Simulation summary

We ran DFT (PBEsol) on O3-NaTiO2 and found that its volume is 10.4 Å3/atom.

When ordered Cs0.25K0.25Rb0.5MgP (I4mm, No. 107) (+1% biaxial strain in the (100) plane) is calculated with r2SCAN meta-GGA, the volume is 27.5 Å3/atom.

When ZrTi2InC (P4/mmm) is calculated with HSE06 hybrid DFT, the volume is 16.3 Å3/atom.

When omega-Ti (-1.2% uniaxial strain along [1-100]) is calculated with PET-MAD-S 1.6 (machine-learned potential), the volume is 17.0 Å3/atom. Experimentally, unstrained Ti (P63/mmc) has a volume of 17.66 Å³/atom (diffraction).

When TiRu2 (Fd-3m, No. 227) is calculated with WC, the volume is 15.1 Å3/atom.

When CoAl (P4/mmm, No. 123) is calculated with EAM (force field), the volume is 13.1 Å3/atom.

When Ti2TaVC2 (Cm, No. 8) is calculated with HSE06 hybrid DFT, the volume is 12.6 Å3/atom.

When MoNi2Al (P4/mmm, No. 123) is calculated with DFT (PBEsol), the volume is 12.2 Å3/atom.